Computed values

Crystal	Space group	System	Functional	Remark	Result	measured
hexagonal TlGaSeTe	P-6m2	-	AM05	doubtful: it includes the strain energy of another functional's geometry	ΔH_f -0.23 eV atom⁻¹	-
orthorhombic Ba2TiRuO6	Pmm2	-	revTPSS	-	net spin moment 0.07 μB per atom	-
tetragonal MnCo7	P4/mmm	under biaxial strain of -1.2% in the (001) plane	PBEsol	-	DOS near E_F (about ±0.2 eV) 1.456 states/eV per atom; spin polarisation near the Fermi level -18.76 %; largest atomic spin magnetic moment 1.702 μB; average in-plane stress (tensile positive) -3.946 GPa	-
orthorhombic SnO2	C222_1	-	PBE0@PBE	-	calculated energy band gap 4.67 eV	SnO2 (P42/mnm): band gap 3.3 eV (powder, diffuse-reflectance absorption edge)
rhombohedral Ni3CoN	R3m	-	LDA	-	net spin moment 0.06 μB per atom	-
orthorhombic Fe2SiO4	Fmm2	under +2.25% shear between [010] and [100]	LDA	-	net spin moment 0.00 μB per atom	-
rhombohedral Pb2SnTiO6	R3m	+1.6% axial strain in the [0001] direction	PBE	-	m_h* (harmonic average over directions) 0.961 m₀; E_strain 1.664 meV/atom; σ_uniaxial (tensile > 0) 2.651 GPa	-
monoclinic Si5GeN8	Pm	+2.4% axial strain in the [010] direction	LDA	-	calculated E_g (direct) 3.784 eV	-
trigonal Cr5Te8	P-3m1	0.5 GPa	PBE	-	dilatation ΔV/V -1.344 %	-
B2 ZnAu	Pm-3m	in the TiAu lattice	PBE	-	DOS near E_F (about ±0.2 eV) 0.254 states/eV per atom; average Fermi velocity 15.14 10⁵ m/s	-
InAl3O6	Cm	-2.25% biaxial strain in the (100) plane, other dimensions held	PET-OMat-S (machine-learned potential)	-	E_strain 14.69 meV/atom; average in-plane stress (tensile positive) -10.14 GPa	-
tetragonal KGdIr2Se6	P4/mmm	in the KGdIr2S6 lattice	PBE	-	DOS near E_F (about ±0.2 eV) 0.602 states/eV per atom; spin polarisation near the Fermi level -1.85 %	-